First-principles data

ordered In0.2Ga0.8P0.2Sb0.8 [R3m], (10-10) biaxial strain, ε = +2%
functional: PET-OMat-S (machine-learned potential)
volume per atom: 30 Å^3/atom

Ge1 O6 Si2 [C222]
functional: PET-OMat-S (machine-learned potential)
volume per atom: 15 Å^3/atom

InAlN2 [P3m1], -1% biaxial strain in the (0001) plane
functional: PET-OMAD-S (machine-learned potential)
volume per atom: 13 Å^3/atom

Mo1 Ti1 V4 [F-43m]
functional: PET-OMAD-S (machine-learned potential)
volume per atom: 14 Å^3/atom

GaVO4 [Cmmm], at 15 GPa
functional: DFT-PBE
volume per atom: 10 Å^3/atom

C4 Mo1 Nb1 Ta2 [Cmm2]
functional: DFT (LDA)
volume per atom: 11 Å^3/atom

Bi1 Cu1 S2 [P3m1], 4 GPa
functional: DFT-PBEsol
volume per atom: 21 Å^3/atom
experiment: Bi1 Cu1 S2 (Pnma) at ambient pressure: volume = 21.81 Å³/atom (diffraction)

Hf2 K1 O6 Sc1 [Amm2]
functional: PET-MAD-S 1.6 (machine-learned potential)
volume per atom: 14 Å^3/atom

WS3 [Pm-3m]
functional: rVV10
volume per atom: 26 Å^3/atom

ordered ScIn0.5Ga0.5O3 [R3], R3 ordered phase, 54% dissimilar pairs
functional: DFT-PBE
volume per atom: 12 Å^3/atom

Al1 Ga2 In3 N6 [Amm2]
functional: DFT-PBEsol
volume per atom: 11 Å^3/atom

InGa4AlSb6 [Cm], +3% biaxial strain in the (001) plane
functional: DFT-PBE
volume per atom: 32 Å^3/atom